1. BiAlTeO₆ (space group Pna2₁, #33): a calculation of effective masses (r2SCAN on HSE06's structure, without spin-orbit coupling) energy separation between the VBM and the opposite-spin valence band edge 0.00 eV
2. Sr₂Pt₂In (space group C2/c, #15): r2SCAN, from the optical spectrum plasma frequency of the conduction electrons 2.41 eV
3. CsBrCl4 (space group P-1): r2SCAN ρ 2.94 g/cm^3, E_compound − E_competing phases 0 meV per atom, cohesive energy Ec 2.08 eV per atom
4. TiSiTe (space group P4/nmm, #129): r2SCAN enthalpy of formation -0.68 eV per atom
5. CaSb2 (space group Cmcm): PBEsol V/N 27.1 Å³/atom
6. CdSnTeO₆ (space group R3, #146): HSE06 computed Eg 3.34 eV
7. NbCO4 (space group Cmm2): PBE, of the electrons alone, at long wavelengths n 1.960, birefringence 0.178
8. BaPd2Bi2 (space group P21/m): r2SCAN room-temperature resistivity 38.7 micro-ohm cm
9. PrAg₂Cd (space group Fm-3m, #225): r2SCAN ρ 8.63 g/cm^3, total DOS at the Fermi energy 1.002 per eV per atom
10. 3C-SiC, temperature: 300: PBEsol lattice thermal conductivity along the most conductive direction at room temperature from the Boltzmann transport equation with PBEsol 477.27 W/(m K), directionally averaged isotopically pure lattice thermal conductivity κ_lat at room temperature from the Boltzmann transport equation with the PBEsol functional 555.85 W/(m K), four-phonon scattering fraction for heat-carrying phonons at room temperature (BTE, PBEsol) 2 %, PBEsol BTE phonon MFP at 50% thermal conductivity accumulation at room temperature 531.4 nm, a-axis lattice thermal conductivity at room temperature (BTE, PBEsol) 477.27 W/(m K), κph,b (300 K, PBEsol BTE) 477.27 W/(m K); vs experiment: thermal conductivity = 5 W/(cm K) (β (cubic, 3C))
11. AlTaO₄ (space group Pbcn, #60): HSE06 computed lowest direct bandgap 5.07 eV, ρ 7.54 g/cm^3; vs experiment: density = 7.47 g/cm³ (alumotantite)
12. NH3OF4 (space group R3m): r2SCAN+rVV10 ρ 1.63 g/cm^3, E_compound − E_competing phases 29 meV per atom, cohesive energy Ec 3.28 eV per atom
13. Te₃O₅F₂ (space group P2₁, #4): r2SCAN+rVV10 lowest optical phonon frequency at Γ 58 cm^-1, highest Γ-point phonon frequency including LO–TO splitting 827 cm^-1, smallest principal static dielectric constant 10.53
14. SrMg₂Al₂ (space group I4/mmm, #139), wavelength: 300, thickness: 10: PBEsol, for the best-conducting or the mean polarisation energy of the lowest-lying plasmon mode for the most conducting or the mean polarization 10.92 eV
15. Cd₂SiO₄ (space group I-42m, #121), carriers: electrons: PBEsol, with HSE06's band energies DOS effective mass m*d of electrons with HSE06 band energies 0.37 m_e
16. LiCu₂Au (space group P4/nmm, #129): r2SCAN net spin moment 0.00 μ_B/atom
17. PbTe₂ (space group P-3m1, #164): a learned potential, on a structure that the potential relaxed and DFT didn't V_MLIP (MLIP-relaxed geometry, not DFT-relaxed) 31.85 Å³/atom, MLIP formation energy (MLIP-relaxed structure, no DFT relaxation) -0.052 eV per atom, energy relative to competing phases from a machine-learning potential, on a geometry optimized with the potential but not with DFT 185 meV per atom
18. brannerite-type MgV₂O₆: DD-r2SCANH excess of the smallest direct bandgap over the fundamental bandgap at the DD-r2SCANH level 0.01 eV
19. Pb₂P₂S₆ (space group P2₁/c, #14): HSE06 computed lowest direct bandgap 3.10 eV, computed Eg (with SOC) 2.61 eV; vs experiment: band gap = 2.46 eV (monoclinic), band gap = 2.57 eV
20. ScHf₂Ru₃Si₃ (space group Amm2, #38): r2SCAN+rVV10 ρ 9.48 g/cm^3, E_compound − E_competing phases 0 meV per atom, cohesive energy Ec 6.79 eV per atom, total DOS at the Fermi energy 0.25 per eV per atom
21. TlCl (space group Pm-3m): r2SCAN ε∞ 4.93, lowest optical phonon frequency at Γ 46 cm^-1, highest Γ-point phonon frequency including LO–TO splitting 161 cm^-1, mean infrared-active phonon frequency 46 cm^-1; vs experiment: electronic permittivity = 4.76 (293 K)
22. CaI₂·H₂O (space group Imm2, #44): r2SCAN+rVV10 enthalpy of formation -1.45 eV per atom
23. TlScO₂ (space group R-3m, #166): HSE06 net spin moment 0.00 μ_B/atom
24. ZnBe₃Se₄ (space group I-42m, #121), temperature: 300, bands: hse06, carriers: holes, doping: 19: strained cells' levels (r2SCAN, without spin-orbit coupling) deformation potential constant for holes 1.7 eV